Simulation summary

compound	symmetry	case	method	remark	mean atomic volume [Å³/atom]	expt.
ScC2	P6/mmm	-	PBEsol	-	8.2	-
ScRuRh2B	P4/mmm	-	OFR2	-	13.6	-
SrAuZn2Sn	I4mm	-	SG4	-	22.1	-
ScMnAsO	P4/nmm	(001)-plane biaxial strain: -0.5%	CHGNet 0.3.0 (machine-learned potential)	-	15.6	-
InAlSe2	C2/c	-	r²SCAN+rVV10	-	26.2	-
ordered LiBa0.5Ca0.5P	P-3m1	-	PBE0	-	21.9	-
Ba3Hf2PbO9	P-3m1	-	HSE06	-	14.7	-
Ga2Al3P3As2	R3m	-0.5% biaxial strain in the (0001) plane	PBEsol	-	21.1	-
BeSnPAs	Cc	-	PBEsol	-	20.7	-
NaIrTe2	P6_3/mmc	-	r2SCAN	-	26.1	-
Ni2CuIn4	I4/mmm	-	r²SCAN+rVV10	-	17.2	-
Ba2V3O9	P2_1	+2.25% axial strain in the [001] direction	HSE06	-	15.3	unstrained Ba2V3O9 (P21): volume 14.70 Å³/atom (diffraction)
Y3Mg2Al	P4/mmm	-	WC	-	25.2	-
ordered Sc0.4In0.2Al0.4N	R-3m	(0001)-plane biaxial strain: -1.2%	PBEsol	-	10.1	-
TaNbC	Cm	-	mBEEF	-	13.6	-
Sr2AgO2Br	R-3m	-	r2SCAN	-	23.3	-
TiNbGe	I4/mmm	-	r2SCAN	-	17.0	-
AgBiOTe	P4/nmm	-	r2SCAN	-	21.2	-
AgAl3Bi2Te2	P-4m2	-	PET-MAD-S 1.6 (machine-learned potential)	-	31.6	-
Ga2BN2Sb	Cm	-	HSE06	-	15.5	-
Sc2PSe	C2/m	-	SG4	-	18.7	-
LaPdZnGa2	I-4m2	-	r²SCAN+D3(BJ)-ATM	-	19.4	-
BeS2	Pa-3	-	PBEsol	-	13.7	-
Mg3SnO	Pm-3m	-	B1WC	-	16.1	-
rhombohedral lanthanum iron oxide	-	(0001)-plane biaxial strain: -2.4%	r2SCAN	-	11.8	unstrained LaFeO3 (Pnma): volume 12.11 Å³/atom (diffraction)
HfRuI6	P-31m	+0.75% biaxial strain in the (0001) plane	HSE06+D3	-	38.4	-
Ba3RhO6	C2/m	-	MACE-MPA-0 (machine-learned potential)	not the ground state	17.5	-
AgHg2InSe4	I-42m	(001)-plane biaxial strain: -2%	PET-MAD-S 1.6 (machine-learned potential)	-	28.6	-
LiYAuTl	F-43m	-	r2SCAN	-	20.2	-
ordered Sr0.5Ca0.5PtGa	P-3m1	-	HSE06	-	22.5	-
NaSe	P-62m	-	LDA	doubtful	23.9	-
Ba3O2S	P-3m1	-	PBEsol	-	23.8	-